DFT results

1. MnRu2Sn (110) surface (#225), slab thickness = 4.3 Å: r2SCAN+rVV10 (remark: not the ground state; doubtful) calculated band gap 0.00 eV
2. Ti3Se4 (C2/m), (110) surface, 10.0 Å film: r2SCAN calculated band gap 0.00 eV; vs experimental value: bulk Ti3Se4 (C2/m): band gap 0 eV (metallic, no gap)